Simulation summary

With DFT (r2SCAN), we obtain for Nb1 O5 Ta1 in C2/m (C2/m configuration, 100% heteroatomic pairs) a formation energy per atom of -2.89 eV atom⁻¹.

With SevenNet-l3i5+D3(BJ) (machine-learned potential), we obtain for wurtzite aluminum arsenide (-1% (101̄0) biaxial strain) a ΔE vs. the undeformed cell of 1.785 meV atom⁻¹ and a direction-averaged in-plane stress σip (positive for tension) of -1.268 GPa.

Calculations on wurtzite indium nitride in P6₃mc (+3% (0001) biaxial strain) with vdW-DF-cx yield a ΔE vs. the undeformed cell of 18.45 meV atom⁻¹ and a direction-averaged in-plane stress σip (positive for tension) of 5.922 GPa.

Experiment gives unstrained O5 Pb2 S1 (C2/m) a volume of 15.39 Å³/atom (diffraction). With PW91, we obtain for O5 Pb2 S1 in C2/m (-1% (001) biaxial strain) a volume of 16.1 Å^3/atom.

Calculations on PtNi3Al4 in P4/mmm with rSCAN (remark: doubtful: it includes the strain energy of another functional's geometry) yield a formation energy per atom of -0.75 eV atom⁻¹.

Calculations on SnSi7C8 in R3m (-0.5% biaxial strain in the (0001) plane) with GFN1-xTB (tight binding) yield an electron band mass of 0.75 m₀.

With DFT-PBE, we obtain for Nb1 O6 Sr2 V1 in P4/mmm a mean density of states in a window of roughly ±0.2 eV centred on EF of 0.274 states/eV per atom, a degree of spin polarisation around EF of 55.44 % and a maximum spin magnetic moment on a single atom of 1.275 μ_B.

With DFT (LDA), we obtain for Ga3 Y1 in Pm3̄m a min. optical phonon freq. at Γ (imag. as negative) of 100.3 1/cm.